DFT results

r²SCAN run on LiBa2AuAs2 in P-6m2 (remark: without LO-TO splitting) finished: highest phonon wavenumber at q = 0 (without LO–TO splitting) = 337 cm⁻¹
GGA-PBEsol run on RbCr5S8 in C2/m, +1.5% biaxial strain in the (001) plane finished: volume per atom = 18 Å3/atom [measured: unstrained RbCr5S8 (C2/m): volume = 18.40 Å³/atom (diffraction)]
HSE06+D3(BJ) run on GeTe in Pmma finished: theoretical E_gap = 0.0 eV [measured: GeTe (R3m): optical gap = 0.8 eV (crystalline, approximate absorption edge, probably Burstein-shifted above the true gap)]
DFT-LDA run on ScZn3AlO6 in R3m, at 1.5 GPa finished: electron effective mass m* = 0.34 mₑ